Calculated properties

## W3MoSe8 in Pmm2, +0.8% uniaxial strain along [100]
rev-vdW-DF2 results
maximum first-shell Mo–neighbour separation r_max: 2.545 angstrom
average transverse strain: -0.154 %

## CrTiNbN3 in P3m1
optB88-vdW results
remark: doubtful: it includes the strain energy of another functional's geometry
heat of formation: -1.48 eV per atom

## RuNiPt2 in P4/mmm
DFT (PBEsol) results
average volume per atom: 13.5 Å3/atom

## InSc5N6 in C2/m
DFT (PBE) results
remark: doubtful: it includes the strain energy of another functional's geometry
heat of formation: -1.53 eV per atom

## TeSMo2O12 in I4mm
DFT (PBE) results
heat of formation: -1.20 eV per atom

## 2H-SiC in P63mc, (0001) biaxial strain, ε∥ = +1.5%, ε⊥ = 0
PET-OMat-S (machine-learned potential) results
remark: without LO-TO splitting
highest optical phonon frequency at Γ: 790 cm^-1
experiment: unstrained SiC (3C (zinc blende), F-43m): highest zone-centre phonon = 797.5 cm⁻¹ (292 K, FTIR reflectance)

## Nb2TiCN2 in P3m1
SevenNet-l3i5 (machine-learned potential) results
elastic stiffness coefficient c44: 143.8 GPa
Poisson's ratio from the Hill-averaged bulk and shear moduli: 0.304
speed of sound (longitudinal, polycrystalline): 7.724 km s⁻¹
shear sound speed (polycrystalline): 4.097 km s⁻¹
θD^el: 618.7 K

## alpha-Si3N4 in P31c
DFT (PBEsol) results
me*: 0.69 m_0
experiment: Si3N4 (amorphous): electron mass = 0.5 m_e (film, approximate value)